First-principles data

monoclinic Pb₃BiV₃O₁₂ (space group Cc) | GGA-PBEsol | length of lattice vector a: 10.756 Å | b-axis lattice constant: 15.204 Å | unit cell dimension c: 9.311 Å
orthorhombic Gd₄GaSbS₉ (space group Aea2) | BLYP (remark: in its own antiferromagnetic order) | net magnetic moment μ: 0.00 μB/atom
rock-salt titanium monocarbide | BLYP | length of lattice vector a: 4.380 Å; vs lab value: a = 4.328 Å (rock-salt (B1), diffraction database reference)
scheelite-type lead(II) molybdate | BEEF-vdW (remark: without LO-TO splitting) | highest optical phonon frequency at Γ: 848 1/cm; vs lab value: highest zone-centre phonon = 876 cm⁻¹ (tetragonal wulfenite, powder, Raman spectroscopy)